[DFT-r2SCAN] (101)-oriented PtSe surface [P4_2/mmc], Se-terminated, with 2 Pt beneath, from the bulk band edges: ionisation energy = 5.65 eV
[DFT-r2SCAN] Sr2Fe3O3Se2 [Pbam], (100) surface, ending in O over Fe and SrSe, from the bulk band edges: ionisation energy = 3.85 eV
[DFT-HSE06] Ba3SnP3 [P21/c], (010) surface, ending in Ba over P, from the bulk band edges: ionisation energy = 2.69 eV
[DFT-r2SCAN] (211)-oriented NaYTiO4 surface [Pbcm], terminated by O (out of Na2O), with 2 Na (out of Na2O) and 2 O beneath, from the bulk band edges: ionisation energy = 6.07 eV
[r2SCAN+rVV10] HfS2 [R-3m], (0001) surface, ending in S over Hf, S and S, from the bulk band edges: ionisation energy = 6.56 eV
[DFT-HSE06] MoSeS [P-3m1], (0001) surface, ending in S over Mo, from the bulk band edges: ionisation energy = 5.77 eV
[DFT-HSE06] (10-11)-oriented In7Te10 surface [R32], terminated by InTe0.5 (out of In2Te2), with InTe2, In, Te, In, 2 Te, In, In, Te, Te, Te, Te, Te, In, In, 2 Te, In, Te, In, InTe2, In2Te2 and Te beneath, from the bulk band edges: ionisation energy = 5.42 eV
[DFT-HSE06] MgZrNi2Bi2 [I-42d], (101) surface, ending in half a plane of Ni over MgBi, from the bulk band edges: ionisation energy = 3.93 eV
[DFT-HSE06] (100)-oriented AgC6F5 surface [Cmcm], terminated by 2 F, with 2 C beneath, from the bulk band edges: ionisation energy = 7.18 eV
[DFT-HSE06] (010)-oriented SrMg2O3 surface [Immm], SrMg2O3-terminated, with SrMg2O3 beneath, from the bulk band edges: ionisation energy = 5.64 eV
[DFT-HSE06] (100)-oriented Bi2TiO5 surface [Cmc2_1], O-terminated, with Bi, O and TiO beneath, from the bulk band edges: ionisation energy = 8.03 eV
[DFT-HSE06] (100)-oriented Zr2SeS3 surface [C2/m], Se-terminated, with 3 S beneath, from the bulk band edges: ionisation energy = 6.63 eV [experimental value: ZrS1.5Se0.5 (alloy, P-3m1): ionisation energy 6.74 eV ((001) face, photoemission threshold)]
[DFT-r2SCAN] 2H-CuScO2 [P63/mmc], (10-10) surface, ending in CuO2 over 2 Sc, from the bulk band edges: ionisation energy = 5.07 eV
[DFT-r2SCAN] (010)-oriented orthorhombic LaRhO3 surface, terminated by half a plane of Rh, with O beneath, from the bulk band edges: ionisation energy = 5.81 eV
[r2SCAN+U] (0001)-oriented ilmenite-type MnSnO3 surface, Mn-terminated, with 3 O beneath, from the bulk band edges: ionisation energy = 4.93 eV
[r2SCAN+rVV10] MgGa2SnAs4 [I-42m], (101) surface, ending in As over Ga, As and Mg, from the bulk band edges: ionisation energy = 5.36 eV
[DFT-HSE06] ZnScInSe3 [Cmcm], (011) surface, ending in Zn over 2 Se, from the bulk band edges: ionisation energy = 4.97 eV
[r2SCAN+U] (10-11)-oriented Ca4NiO6 surface [R-3c], Ca-terminated, with O beneath, from the bulk band edges: ionisation energy = 5.12 eV
[DFT-HSE06] Lu2SiO5 [P21/c], (10-1) surface, ending in O over O, O and Lu, from the bulk band edges: ionisation energy = 7.78 eV
[DFT-HSE06] (100)-oriented Ca3Ga2As4 surface [Pnnm], terminated by half a plane of Ca, with Ga beneath, from the bulk band edges: ionisation energy = 3.68 eV
[r2SCAN+rVV10] (001)-oriented AgMg2AlTe4 surface [I-42m], terminated by half a plane of Mg, with 2 Te beneath, from the bulk band edges: ionisation energy = 6.54 eV
[r2SCAN+rVV10] (011)-oriented AgGaTeSe surface [I2_12_12_1], Ag-terminated, with Te beneath, from the bulk band edges: ionisation energy = 5.24 eV
[r2SCAN+rVV10] Cd2Ge2As3P [C2], (11-1) surface, ending in As over CdGe, from the bulk band edges: ionisation energy = 5.10 eV
[DFT-HSE06] (10-11)-oriented ilmenite-type ZnSiO3 surface, O-terminated, with Si beneath, from the bulk band edges: ionisation energy = 9.40 eV